Computed values

PET-OMat-S (machine-learned potential) run on Al₂As₃In₅P₄ [R3m] finished: lowest zone-centre optic mode frequency (negative when imaginary) = 28.19 1/cm
PET-OMAD-S (machine-learned potential) run on NZr [P6₃/mmc], -1.6% (0001) biaxial strain finished: lowest zone-centre optic mode frequency (negative when imaginary) = 181.3 1/cm
MACE-MPA-0+D3(BJ) (machine-learned potential) run on ClCuPSb [P3m1] finished: lowest zone-centre optic mode frequency (negative when imaginary) = 44.94 1/cm
PBEsol run on AgCoO₂ [R-3m], uniaxially strained by -0.75% along [0001] finished: lowest zone-centre optic mode frequency (negative when imaginary) = 90.35 1/cm
PBEsol run on LaAgO2 [R-3m], -2% uniaxial strain along [0001] finished: lowest zone-centre optic mode frequency (negative when imaginary) = 86.98 1/cm
PBEsol run on Ge₃La [Pm-3m] finished: lowest zone-centre optic mode frequency (negative when imaginary) = -52.91 1/cm
LDA run on Zn2SSe [P3m1], -1% biaxial strain in the (0001) plane finished: lowest zone-centre optic mode frequency (negative when imaginary) = 53.92 1/cm
PBE run on ordered TiGa₀.₅Al₀.₅ [P4/mmm], +1.5% (001) biaxial strain finished: lowest zone-centre optic mode frequency (negative when imaginary) = 151.8 1/cm
PET-OMAD-S (machine-learned potential) run on GaInB2As4 [P4/mmm] finished: lowest zone-centre optic mode frequency (negative when imaginary) = -245.4 1/cm
PBE+D3(BJ) run on 1T-HfS₂, +2% (0001) biaxial strain finished: lowest zone-centre optic mode frequency (negative when imaginary) = 146.9 1/cm, mean clamped-ion dielectric constant = 8.523, long-wavelength refractive index n_∞ averaged over polarisation directions = 2.919 [measured: unstrained HfS2 (P-3m1): electronic permittivity = 6.3 (in the basal plane, FTIR micro-reflectance), refractive index = 2.49]
PET-OMat-S (machine-learned potential) run on Ag₃Bi₂PS₆ [P-3m1] finished: lowest zone-centre optic mode frequency (negative when imaginary) = -246.8 1/cm
SevenNet-0 (machine-learned potential) run on AgIn₂Ni₃ [I4mm] finished: lowest zone-centre optic mode frequency (negative when imaginary) = 57.48 1/cm
PET-OMat-S (machine-learned potential) run on Pb₃SnTe₄ [R3m] finished: lowest zone-centre optic mode frequency (negative when imaginary) = 22.66 1/cm
PET-OMAD-S (machine-learned potential) run on MoS₆TaW, nanosheet, -1.2% equibiaxial in-plane strain finished: lowest zone-centre optic mode frequency (negative when imaginary) = 92.48 1/cm
PBEsol run on tetragonal O₂Zr finished: lowest zone-centre optic mode frequency (negative when imaginary) = 115.1 1/cm
PBEsol run on cubic perovskite BaO₃Zr, +1.5% (001) biaxial strain finished: lowest zone-centre optic mode frequency (negative when imaginary) = 71.61 1/cm, mean clamped-ion dielectric constant = 4.939 [measured: unstrained BaO3Zr (Pm-3m): electronic permittivity = 4]
SevenNet-l3i5+D3(BJ) (machine-learned potential) run on GeO₈PbSi₂ [C2] finished: lowest zone-centre optic mode frequency (negative when imaginary) = 66.23 1/cm
SevenNet-l3i5 (machine-learned potential) run on InO₃Sc [R3c] finished: lowest zone-centre optic mode frequency (negative when imaginary) = 134.0 1/cm
LDA run on SiGe [P-3m1] finished: lowest zone-centre optic mode frequency (negative when imaginary) = 63.03 1/cm
PBEsol run on Mg₂O₃Zn [P-3m1], -2.4% (0001) biaxial strain finished: lowest zone-centre optic mode frequency (negative when imaginary) = 145.9 1/cm, mean clamped-ion dielectric constant = 3.658, long-wavelength refractive index n_∞ averaged over polarisation directions = 1.913, double refraction (n_e − n_o) = 0.000
r²SCAN run on WO2 [P42/mnm], on the lattice of SnO2 finished: lowest zone-centre optic mode frequency (negative when imaginary) = -369.1 1/cm
MACE-MPA-0+D3(BJ) (machine-learned potential) run on GaO₄V [Cmmm] finished: lowest zone-centre optic mode frequency (negative when imaginary) = -229.1 1/cm
LDA run on BrFLi [I4/mmm] finished: lowest zone-centre optic mode frequency (negative when imaginary) = -233.3 1/cm
PBEsol run on ordered BaZr₀.₅Ti₀.₅O₃ [Fm-3m] finished: lowest zone-centre optic mode frequency (negative when imaginary) = 121.4 1/cm